DFT results

Q: What does sX-LDA give for ZrSi2C3 (Imm2) (-1.5% uniaxial strain along [010])?
A: The calculated band gap is 0.83 eV.

Task: estimate the r2SCAN+D3(BJ) result for Bi2As3P3S12 (Pm, #6).
Answer: density 4.169 g/cm³, mean distance to the nearest neighbour 2.318 Å, lattice constant a 11.30 Å, lattice constant b 3.599 Å, lattice constant c 11.41 Å and β of the conventional cell 105.8 °

When HgSe (sphalerite, F-43m) is measured, the formation enthalpy is -58.6 kJ/mol.
Q: What does SCAN+rVV10 give for wurtzite HgSe?
A: The energy of formation is -0.17 eV per atom.

Task: estimate the PBEsol result for Sc3Se2S2 (C2/m) (+1% biaxial strain in the (001) plane).
Answer: lowest optical phonon at the zone centre (negative if imaginary) 101.7 cm⁻¹

Q: What does SCAN+rVV10 give for CsFr3At4 (Im-3m, #229)?
A: The volume is 51.7 Å³ per atom.

Task: estimate the PBEsol result for ordered Na2Se0.5S0.5 (P4/mmm, #123).
Answer: highest zone-centre vibration of the computed cell 241.5 cm⁻¹ and energy of mixing from Na2Se and Na2S in the Fm-3m structure 4.130 meV/atom

Q: What does r²SCAN give for KScTe2 (R-3m)?
A: The static permittivity is 14.1.

Q: What does r²SCAN give for ordered Ta1.5Nb2.5Pt (Amm2, #38) (shear strain of +3.6% between the [010] and [100] directions)?
A: The calculated band gap is 0.00 eV.

Task: estimate the PBEsol result for Ta2MoIr intermetallic (P4/mmm, #123) (remark: doubtful: differences from other cells or methods may come from unequal k-meshes, smearings or other settings; without LO-TO splitting).
Answer: top optical phonon 234 cm⁻¹

Task: estimate the LDA result for Ru2Pt3 intermetallic (R-3m, #166).
Answer: density of states within about 0.2 eV of the Fermi level 1.045 states/eV per atom

Task: estimate the PET-OMat-S+D3(BJ) (machine-learned potential) result for PtSn2S3Se3 (P3m1, #156).
Answer: energy of formation -0.43 eV per atom

Task: estimate the HSE06 result for MnPbO3 (manganese lead oxide) (R-3, #148) (remark: doubtful: it relaxed to a cell whose proportions differ from the given one's by over 8%).
Answer: calculated band gap 3.12 eV

Q: What does rSCAN give for Be2ZnHgS4 (beryllium zinc mercury sulfide) (P-42m, #111) (remark: doubtful: it includes the strain energy of another functional's geometry)?
A: The energy of formation is -0.87 eV per atom.

In experiments on CaSi2 (C12, R-3m), the formation enthalpy is -151 kJ/mol (298 K).
Q: What does r2SCAN-L give for AlB2-type CaSi2?
A: The energy of formation is -0.29 eV per atom.

Q: What does LDA give for BaTiF6 (barium titanium fluoride) (Fm-3m, #225)?
A: The volume is 20.7 Å³ per atom.

Task: estimate the rVV10 result for Hf2NbSe6 (hafnium niobium selenide) (R-3, #148).
Answer: volume 24.6 Å³ per atom

Task: estimate the HSE06 result for CdAg2GeS4 (I-4, #82) (+2.25% (001) biaxial strain).
Answer: lowest optical phonon at the zone centre (negative if imaginary) 33.35 cm⁻¹

Task: estimate the rVV10 result for Hf2SSe2Te (P3m1).
Answer: volume 26.6 Å³ per atom

Q: What does HSE06 give for SrPb3S4 (strontium lead sulfide) (R-3m, #166) (ε = +1% along [1-100], all other strain components zero)?
A: The calculated smallest direct gap is 1.477 eV, the energy relative to the unstrained cell is 0.789 meV/atom and the uniaxial stress, positive in tension is 0.932 GPa.

Task: estimate the r²SCAN result for Ag2ScInS4 (I-4) (+1.2% shear strain between [001] and [100]).
Answer: lowest optical phonon at the zone centre (negative if imaginary) 31.80 cm⁻¹, mean electronic relative permittivity 6.001 and long-wavelength refractive index (mean over directions) 2.450

When BeO (P63mc) is measured, the volume is 6.90 Å³/atom (diffraction).
Q: What does PBEsol give for wurtzite BeO (P63mc)?
A: The volume is 6.8 Å³ per atom.

Q: What does SevenNet-0 (machine-learned potential) give for Cs2AuCl (cesium gold chloride) (R-3m, #166)?
A: The shear modulus (Hill average) is 2.91 GPa, the Young's modulus (Hill average) is 8.00 GPa, the elastic constant C11 is 13.05 GPa, the elastic constant C12 is 7.87 GPa, the elastic constant C13 is 9.92 GPa and the elastic constant C33 is 13.91 GPa.

Q: What does SevenNet-0 (machine-learned potential) give for Ge5Si2C (P3m1) (-1.5% uniaxial strain along [11-20])?
A: The volume is 19.3 Å³ per atom.

Q: What does r²SCAN give for LaScCu2O4 (lanthanum scandium copper oxide) (P-3m1, #164) (remark: doubtful: two programs disagree under PBEsol)?
A: The hole mass (harmonic mean over directions) is 1.368 m_e.